Formula	Space group	Theory	Volume [Å³ per atom]	experimental value
MgPt5Zn4	P4/mmm	r2SCAN	14.4	-
ordered Zr1.5Ti0.5CdAu	P21/m	PBEsol	19.5	-
Nb4Ru5Zn	P4/mmm	r²SCAN+D3(BJ)-ATM	15.2	-
NbS2	R-3m	r²SCAN+D3(BJ)	19.8	-
Hf5ZrC3O2	P1	HSE06	13.3	-
ZnGeP2	C2	r2SCAN	19.9	ZnGeP2 (I-42d): volume = 20.05 Å³/atom (diffraction)
Sn3GeSi2	I-4m2	LDA	27.2	-
Po4S5O3	P-43m	PBEsol	20.1	-
Sr2La3ScSn2O12	R3	HSE06	14.7	-
Mg4YAg	Pmma	PET-MAD-S 1.6 (machine-learned potential)	23.3	-
Fe2P	Pnma	PET-OMat-S (machine-learned potential)	11.0	Fe2P (P-62m): volume = 11.46 Å³/atom (295 K, diffraction)
TbB2	P6/mmm	MACE-MPA-0 (machine-learned potential)	12.1	volume = 12.20 Å³/atom (diffraction)
ordered Na0.5Li0.5NbSe2	P-3m1	PBEsol	18.8	-
MoRu2	P63/mmc	r2SCAN	14.2	-
ScSH	P-6m2	WC	12.1	-
Cd4HgS2Te3	Cm	PET-OMAD-S (machine-learned potential)	30.2	-
SrSn2Te3	Pmc21	HSE06	34.1	-
NiHfAs2	P4/nmm	PBEsol	15.6	-
ordered Cs0.75K0.25VN2	P-4m2	r2SCAN	17.9	-
LuPdAl	P-62m	r²SCAN+rVV10	18.7	-
MgCd2ZnTeS3	Cm	LDA	24.4	-
Sr3Al2O6	I4/mmm	rigid-ion Morse (force field)	13.1	-
U3O8	Cmmm	r2SCAN	15.3	U3O8 (C222): volume = 15.08 Å³/atom (diffraction)
CrCo5Al4	P4/mmm	PET-OMat-S (machine-learned potential)	11.6	-
BaCaPt	P4/nmm	r2SCAN	31.3	-
Ta3Mo3CN5	P2	PET-OMAD-S (machine-learned potential)	10.3	-
YMn4Si2	Cmmm	SevenNet-l3i5 (machine-learned potential)	13.9	-
ordered CdSe0.6Te0.4	R3m	HSE06	31.4	-
YPo	Fm-3m	PBEsol	30.6	volume = 30.53 Å³/atom (diffraction)
TiFeCoGa	F-43m	MACE-MPA-0 (machine-learned potential)	12.3	-
ZrPt4Hg2Au2	Imm2	r2SCAN	17.5	-
Zr4NiGa	I422	MACE-MPA-0 (machine-learned potential)	19.6	-